Benchmark for LiCrP2O7 (P21)

Density
- calculated, r2SCAN+U: 3.07 g/cm³
- measured: 3.09 g/cm³ (calculated from X-ray cell, X-ray diffraction)

Volume
- calculated, PBE+U: 12.01 Å³/atom
- calculated, r2SCAN+U: 11.45 Å³/atom
- measured: 11.33 Å³/atom (295 K, diffraction)
- measured: 11.38 Å³/atom (296 K, diffraction)